orthorhombic SiO2 (Pna21); non-SCC DFTB (tight binding); atomic volume 13.9 Å³/atom; vs experimental value: SiO2 (P3221): volume 12.55 Å³/atom (diffraction)
tetragonal Cs5RbO2Br2 (I4/mmm); DFT-PBE; atomic volume 39.8 Å³/atom